First-principles data

Task: estimate the r²SCAN result for Ti₂CGe MAX phase (P6₃/mmc, #194) (-1.5% uniaxial strain along [0001]).
Answer: atomic volume 13 Å³ per atom

Q: What does DFT-LDA give for LaAgSb₂ (lanthanum silver antimonide) (P4/nmm, #129) (at 8 GPa)?
A: The atomic volume is 23 Å³ per atom.

Task: estimate the DFT-LDA result for fluorite-type strontium dichloride.
Answer: calculated band gap Eg 5.1 eV
Experiment gives it a band gap of 7.5 eV (Cl K and L2).

Task: estimate the GGA-PBEsol result for the Au-Cu-In compound AuCuIn₂ (P3̄m1, #164).
Answer: DOS within ~0.2 eV of EF 0.431 states/eV per atom, mean Fermi velocity ⟨vF⟩ 9.931 10⁵ m/s, Voigt–Reuss–Hill shear modulus 18.27 GPa, E_Hill 51.26 GPa, elastic stiffness c11 97.27 GPa and elastic stiffness c12 83.16 GPa